## Heusler Co2FeGa
r²SCAN results
net spin moment: 1.29 μB per atom
experiment: saturation moment per atom = 1.26 μB

## hexagonal Zr5Ge3 (10-10) deposited on tetragonal CdGeAs2 (110)
r²SCAN+rVV10 results
remark: this method failed a lab check: work of separation
W_sep: 2.53 J/m^2